Simulation summary

compound; space group; system; theory; remark; result; expt.
ordered Hf0.5Zr0.5S2; P2/m; -; vdW-DF; -; volume 24.7 Å³ per atom; -
Y2ZnAl3; P63/mmc; -; PBEsol; -; "density of states within about 0.4 eV of the Fermi level 0.630 states/eV per atom; shear modulus (Hill average) 54.93 GPa; Young's modulus (Hill average) 134.1 GPa; elastic constant C11 166.8 GPa; elastic constant C12 43.22 GPa; elastic constant C13 45.12 GPa"; -
Ru2Si; P-62m; -; PBEsol; -; lowest optical phonon at the zone centre (negative if imaginary) 88.65 cm⁻¹; -
yttrium indium oxide YInO3; Pnma; (010)-plane biaxial strain: +0.8%; r2SCAN+D3(BJ); -; volume 12.9 Å³ per atom; unstrained YInO3 (P63cm): volume 13.86 Å³/atom (diffraction)
intermetallic MnCoPtNi; Pmmm; (001) plane strained biaxially by +1.5%, remaining dimensions unchanged; LDA; -; "density of states within about 0.2 eV of the Fermi level 1.429 states/eV per atom; mean Fermi velocity 2.397 10⁵ m/s; spin polarisation near the Fermi level -20.48 %; largest spin moment on one atom 3.337 μB"; -
SnCdAsSb; R3m; uniaxial [0001] strain of +4.5%; HSE12; -; volume 32.5 Å³ per atom; -
SrCdCu4O6; Pmm2; -; r2SCAN; doubtful: the cell and its end members may not have kept one structure; energy of mixing from SrCu2O3 and CdCu2O3 in the Pmmn structure 7.822 meV/atom; -
ordered Sn0.2Ge0.1Si0.7; Imm2; -; PBEsol; without LO-TO splitting; highest zone-center phonon frequency 463 cm⁻¹; -
rubidium scandium oxide RbScO2; P4/nmm; -; PBEsol; -; static dielectric constant 8.9; -
NaLiAg2HfS4; P-42m; +1% biaxial strain in the (001) plane; PET-OMat-S (machine-learned potential); -; "energy relative to the unstrained cell 1.058 meV/atom; mean in-plane stress, positive in tension 0.655 GPa"; -
intermetallic SnPd2Cu; Fm-3m; -; HISS+SOC; -; volume 15.3 Å³ per atom; -
Hf2TiNbN; P4/mmm; -; HSE06; -; lowest optical phonon at the zone centre (negative if imaginary) 129.3 cm⁻¹; -
SrSbBiO6; P312; uniaxial [11-20] strain of -3%; r2SCAN0; -; computed smallest direct gap 4.527 eV; -
Cu3Rh; P63/mmc; -; MACE-MPA-0 (machine-learned potential); -; formation energy 0.04 eV per atom; -
Ga4SiGeS2; I-4; -; PBEsol; -; "shear modulus (Hill average) 35.86 GPa; Young's modulus (Hill average) 90.75 GPa; highest zone-centre vibration of the computed cell 386.9 cm⁻¹; energy of mixing from Ga2GeS and Ga2SiS in the I-42d structure 0.365 meV/atom; Poisson's ratio (Hill average) 0.265; longitudinal speed of sound in a polycrystal 5.133 km/s"; -
Pb5C3Ge2; I-4m2; -; HSE06; -; lowest optical phonon at the zone centre (negative if imaginary) 23.43 cm⁻¹; -
lanthanum iridium hydride LaIrH6; R-3m; (11-20)-plane biaxial strain: -1.2%; r2SCAN; -; "energy relative to the unstrained cell 1.334 meV/atom; mean in-plane stress, positive in tension -1.928 GPa"; -
Sr5AsP7; Cm; -; mTASK; -; computed band gap 2.26 eV; -
strontium iridium germanide Sr2IrGe; R3m; constrained to the Sr2NiGe lattice; PBEsol; doubtful; "Drude plasma energy (along c) 2.293 eV; resistivity times mean free path, ρλ (along c) 37.71 10⁻¹⁶ Ω m²"; -
Mg2Cd3Te5; I-4m2; -; HSE06; -; computed smallest direct gap 2.141 eV; Cd0.6Mg0.4Te (alloy, F-43m): band gap 2.35 eV (film, 5 K)
Si4C3Ge; I-42m; uniaxial [110] strain of +0.5%; PBEsol; -; "energy relative to the unstrained cell 0.282 meV/atom; uniaxial stress, positive in tension 1.522 GPa"; -
ordered Hg0.5Cd0.5Se; Cm; -; PBEsol; -; computed band gap 0.00 eV; -
intermetallic Ag2Pd3Zn; P4/mmm; -; HISS+SOC; -; computed band gap 0.00 eV; -
Ag3Al; Pmm2; on the lattice of Ag3In; SCAN; doubtful: the k-mesh, or the interpolation on it, may be too coarse; density of states within about 0.2 eV of the Fermi level 0.310 states/eV per atom; -
ordered MgSe0.625S0.375; I4/mmm; -; r2SCAN+rVV10; -; energy of mixing from MgS and MgSe in the Fm-3m structure 18.24 meV/atom; -
Sn3SSe5; P3m1; -; r2SCAN+rVV10; -; formation energy -0.46 eV per atom; -
strontium silver sulfide SrAg2S2; P-3m1; -; LDA; -; mean electron effective mass 0.13 electron masses; -
nickel gallium phosphide NiGaP; F-43m; -; LDA; -; "density of states within about 0.2 eV of the Fermi level 0.295 states/eV per atom; mean Fermi velocity 6.436 10⁵ m/s; shear modulus (Hill average) 34.26 GPa; Young's modulus (Hill average) 95.63 GPa; elastic constant C11 183.7 GPa; elastic constant C12 137.3 GPa"; -
Y3Mg2CaTe3Se3; Cm; -; r2SCAN; -; "mean distance from Ca to its 6 nearest neighbours 3.024 Å; mean distance from Mg to its 6 nearest neighbours 2.876 Å"; -
intermetallic LaCu4; I4/mmm; -; HSE12; -; computed band gap 0.00 eV; -
aluminum lead oxide AlPbO3; P-31m; uniaxial [11-20] strain of -1%; PBEsol; -; "energy relative to the unstrained cell 0.757 meV/atom; uniaxial stress, positive in tension -1.610 GPa"; -
intermetallic ZrTa2Rh9; P-3m1; [11-20] axis strained by +2%, remaining dimensions unchanged; r2SCAN; -; computed band gap 0.00 eV; -